| formula | space group | measured | functional | volume [Å³ per atom] |
|---|---|---|---|---|
| CaSnSe2 | R-3m | - | r²SCAN | 27.2 |
| CaAg6Ga2 | P4/mmm | - | r²SCAN | 19.0 |
| Ca4Cu3Zn2P5 | P63/mmc | volume 18.72 Å³/atom (diffraction) | r2SCAN+rVV10 | 18.3 |
| Fe6Ni5Rh | Cmmm | - | r²SCAN | 11.5 |
| LaFeNi8Ge4 | I4/mcm | - | r²SCAN | 13.3 |
| yttrium carbodiimide (Y2(CN2)3) | C2/m | - | r²SCAN | 12.7 |
| Ca2NiN2 | I4/mmm | volume 15.56 Å³/atom (297 K, diffraction) | r²SCAN | 15.3 |
| K4Bi2O5 | P-1 | - | r2SCAN+rVV10 | 20.1 |
| PdSbO4 | P2_1/c | - | r²SCAN | 11.7 |
| Pb2Mg(BO3)2 | C2/c | - | r²SCAN | 11.9 |
| Ho5S7 | C2/m | - | r²SCAN | 22.4 |
| Si3P4 | I-42m | - | r²SCAN | 19.1 |
| Sc4AsSe4 | I4/m | - | r²SCAN | 22.5 |
| La5Pb2Sb | Pbam | - | r2SCAN+rVV10 | 34.8 |
| La7LuTi8Sb8O48 | P312 | - | HSE | 13.4 |
| HfTiCN | R3m | - | r2SCAN+rVV10 | 10.9 |